Computed values

## H6RhY (space group R-3m, rhombohedral)
DFT-r2SCAN results
theoretical smallest valence-to-conduction band gap at the same k-point: 2.399 eV

## MoS3SeV (space group P3m1, trigonal)
DFT (LDA) results
theoretical energy band gap: 0.00 eV

## AsGaHf4N2 (space group P-6m2, hexagonal)
DFT-HSE06 results
density of states within about 0.2 eV of the Fermi energy: 0.283 states/eV per atom

## Ga2InN3 (space group Imm2, orthorhombic), ε_biax = +2% in the (100) plane
DFT-PBEsol results
energy relative to the unstrained structure: 10.12 meV atom⁻¹
average in-plane stress (tensile positive): 6.778 GPa

## O6PbSrTe (space group P312, trigonal)
DFT-PBEsol results
lowest ω_opt(Γ) (< 0 if imaginary): 85.96 cm⁻¹
one-third of the trace of the high-frequency dielectric tensor: 3.972
mean phonon thermal conductivity κph at a temperature of 300 K: 4.534 W m⁻¹ K⁻¹
κL perpendicular to c at room temperature: 5.285 W m⁻¹ K⁻¹
κL,c(300 K): 3.033 W m⁻¹ K⁻¹
average lattice thermal conductivity of the isotopically pure crystal at room temperature: 4.554 W m⁻¹ K⁻¹

## ZnInAsSe (space group R3m), +1% biaxial strain in the (0001) plane, other dimensions held
DFT-HSE06 results
theoretical energy band gap: 0.93 eV

## BCo (space group P-6m2, hexagonal), in the RuB lattice
DFT-PBEsol results
lowest ω_opt(Γ) (< 0 if imaginary): 341.1 cm⁻¹

## Nb3Rh (space group Fm-3m, cubic)
DFT-HSE06 results
formation energy from the elements: -0.29 eV atom⁻¹

## Ag2As2BaCa (space group P-3m1, trigonal), under biaxial strain of +2% in the (11-20) plane, other dimensions fixed
LDA+SOC results
theoretical energy band gap: 0.00 eV

## ordered AlP0.6As0.4 (space group I-4m2, tetragonal)
LAK results
theoretical energy band gap: 2.19 eV

## ilmenite CdO3Sn (space group R-3, rhombohedral)
DFT-HSE06 results
theoretical energy band gap: 2.79 eV
experimental value: band gap 3.07 eV (ilmenite)

## Mg2CuInSe4 (space group I-42m)
r2SCAN+D3(BJ) results
theoretical smallest valence-to-conduction band gap at the same k-point: 1.119 eV

## Al2SrTe4 (space group I422, tetragonal), ε_biax = -0.75% in the (001) plane
r2SCAN-L results
energy relative to the unstrained structure: 0.757 meV atom⁻¹
average in-plane stress (tensile positive): -0.384 GPa

## Au2LaSi2 (space group I4/mmm, tetragonal)
HISS+SOC results
atomic volume: 19.2 A^3/atom
experimental value: volume 19.15 Å³/atom (diffraction)

## In3Rh2 (space group P-3m1, trigonal)
HSE03 results
density of states within about 0.2 eV of the Fermi energy: 0.548 states/eV per atom

## Ga4N3P (space group Cm, monoclinic)
DFT-PBEsol results
arithmetic mean of the Voigt and Reuss shear moduli: 78.42 GPa
Young's modulus E in the Hill approximation: 198.7 GPa
isotropic Poisson ratio (VRH): 0.267
Vickers hardness predicted by an empirical model: 11.84 GPa
longitudinal wave velocity of the polycrystalline aggregate: 6.707 km s⁻¹
polycrystalline transverse sound velocity: 3.784 km s⁻¹

## AlAsGa2P2 (space group Cm, monoclinic), +1.6% strain along the [100] axis, no transverse cell relaxation
DFT-HSE06 results
theoretical energy band gap: 2.07 eV

## K2SnSrTe4 (space group I-42m, tetragonal), +1.5% [100] uniaxial strain
DFT-r2SCAN results
atomic volume: 37.6 A^3/atom

## AgCu2Zn (space group P4/mmm, tetragonal)
DFT (LDA) results
formation energy from the elements: -0.01 eV atom⁻¹

## NiAu2CuSn2 (space group Immm), at 8 GPa
TPSS results
density of states within about 0.2 eV of the Fermi energy: 0.391 states/eV per atom

## AlCd2CuSe4 (space group I-42m, tetragonal)
DFT-r2SCAN results
effective mass of electrons: 0.12 m0

## AuMgPdY (space group F-43m, cubic)
OFR2 results
formation energy from the elements: -0.75 eV atom⁻¹

## HfN2Sc (space group P63/mmc, hexagonal)
DFT-PBEsol results
electron-phonon resistivity at 300 K: 15.8 uOhm cm

## AlBaGaPd (space group R3m, rhombohedral)
DFT-PBEsol results
density of states within about 0.2 eV of the Fermi energy: 0.769 states/eV per atom
average electron speed at the Fermi level: 3.736 10⁵ m/s
arithmetic mean of the Voigt and Reuss shear moduli: 23.34 GPa
Young's modulus E in the Hill approximation: 61.56 GPa
elastic stiffness coefficient c11: 119.4 GPa
elastic stiffness coefficient c12: 56.08 GPa